First-principles data

- C8H8OS2 [P-1]: r2SCAN+D3(BJ) (remark: doubtful: the cell may not be fully relaxed) computed energy band gap 2.2 eV
- CaCdMg₄Cu₄ intermetallic [P-1, triclinic]: HSE06 computed energy band gap 0.0 eV
- Ge₂Sn₉C₅ [R3m, rhombohedral]: r2SCAN mean density of states in a window of roughly ±0.4 eV centred on E_F 0.338 states/eV per atom
- HgBrI [Cmc2₁, orthorhombic], at 4 gigapascals: rev-vdW-DF2 optical absorption threshold at 10 per micron 1.922 eV, power reflection coefficient at 589 nm 37.95 %, optical constant n at 589 nm 3.924, absorption index k at 589 nm 1.025, optical constant n at 193 nm 1.990, absorption index k at 193 nm 1.208
- LaMn₂SiN [Cmcm, orthorhombic], -1.5% strain applied along the [100] axis: r2SCAN a 3.815 angstrom, b 11.43 angstrom, lattice parameter c 7.311 angstrom, D_calc 6.061 g cm⁻³, avg. NN distance r_NN 2.194 angstrom, d_min(N–first shell) 1.929 angstrom
- delafossite LaCuO₂ [R-3m, rhombohedral], biaxially strained by +1.5% in the (11-20) plane: PET-MAD-S 1.6+D3(BJ) (machine-learned potential) volume per atom 18 Å^3/atom; vs experiment: unstrained LaCuO2 (R-3m): volume 18.10 Å³/atom (diffraction)
- TaSnSSe₃ [P3m1, trigonal]: r2SCAN+rVV10 mean density of states in a window of roughly ±0.2 eV centred on E_F 0.363 states/eV per atom
- ZrSn₂S₄Se₂ [Cm, monoclinic]: PET-MAD-S 1.6+D3(BJ) (machine-learned potential) volume per atom 24 Å^3/atom